Calculated properties

formula & space group & method & calculated energy band gap [eV] & expt. \\
\hline
triclinic C$_{12}$H$_{30}$CdI$_{10}$N$_{6}$O$_{6}$ & P-1 & r²SCAN+rVV10 & 1.71 & - \\
monoclinic ordered Ba$_{0.5}$Sr$_{2.5}$Bi$_{2}$ & C2/m & hybrid DFT (HSE06) & 0.00 & - \\
monoclinic Ca$_{2}$O$_{3}$Rb$_{2}$ & P2$_{1}$/c & hybrid DFT (HSE06) & 3.88 & - \\
TlIr(PO4)2 & C2/m & DFT (r2SCAN) & 0.30 & - \\
pyrochlore lutetium stannate & - & GW (G₀W₀@r²SCAN) & 5.00 & - \\
Ag3Ni2F7 & I4/mmm & hybrid DFT (HSE06) & 3.31 & - \\
triclinic C$_{28}$H$_{36}$S$_{2}$ & P-1 & hybrid DFT (HSE06) & 3.37 & - \\
Mg30NiTiO32 & P4/mmm & hybrid DFT (HSE06) & 2.21 & - \\
orthorhombic FeMgO$_{3}$ & Pnma & hybrid DFT (HSE06) & 0.00 & - \\
Cs2YInI6 & Fm-3m & hybrid DFT (HSE06) & 2.94 & - \\
Y2Ni4ZnGe3 & P-4m2 & DFT (r2SCAN) & 0.00 & - \\
C16H18N2O3S & P-1 & hybrid DFT (HSE06) & 3.47 & - \\
monoclinic ClFO$_{7}$Pb$_{2}$Se$_{2}$Ti & P2$_{1}$ & hybrid DFT (HSE06) & 3.74 & band gap = 3.34 eV (monoclinic) \\
V(PO4)(OH) & P-1 & hybrid DFT (HSE06) & 2.63 & - \\
triclinic FSe & P1 & hybrid DFT (HSE06) & 2.32 & - \\
cubic CrSbTe & P2$_{1}$3 & hybrid DFT (HSE06) & 0.76 & - \\
BiMg2SbO6 & R3 & hybrid DFT (HSE06) & 3.63 & - \\
tetragonal AlAuZr$_{6}$ & P4/mmm & DFT (r2SCAN) & 0.00 & - \\
triclinic C$_{20}$H$_{11}$N$_{3}$ & P-1 & r²SCAN+rVV10 & 1.43 & - \\
tetragonal NpO$_{5}$Rb$_{4}$ & I4 & DFT (r2SCAN) & 1.79 & - \\
monoclinic Br$_{4}$HRu & C2/c & hybrid DFT (HSE06) & 1.82 & - \\
monoclinic Ba$_{2}$GaNi$_{2}$ & C2/c & DFT (r2SCAN) & 0.00 & - \\
rhombohedral As$_{2}$Sn$_{3}$Te$_{6}$ & R-3m & hybrid DFT (HSE06) & 0.15 & - \\
tetragonal Br$_{2}$K$_{4}$O & I4/mmm & hybrid DFT (HSE06) & 2.20 & - \\
triclinic ZrF$_{4}$·3H$_{2}$O & P-1 & r²SCAN+rVV10 & 6.18 & - \\
hexagonal BF$_{2}$GaO$_{3}$Ra & P6$_{3}$/m & hybrid DFT (HSE06) & 6.86 & - \\
monoclinic CeK$_{3}$S$_{6}$Sc$_{2}$ & C2/m & hybrid DFT (HSE06) & 2.72 & - \\
tetragonal CaCdO$_{2}$ & P4/mmm & hybrid DFT (HSE06) & 1.79 & Cd0.5Ca0.5O (alloy, Fm-3m): optical gap = 2.83 eV \\
Ba$_2$ZnTcO$_6$ & Fm$\bar{3}$m, No. 225 & DFT (r2SCAN) & 0.00 & - \\
C8H8Br2N2O3 & Cc & hybrid DFT (HSE06) & 3.87 & - \\
Ba2Ta2TeO10 & Pbca & hybrid DFT (HSE06) & 5.03 & - \\
tetragonal PbTe$_{2}$ & I4/mcm & hybrid DFT (HSE06) & 0.00 & - \\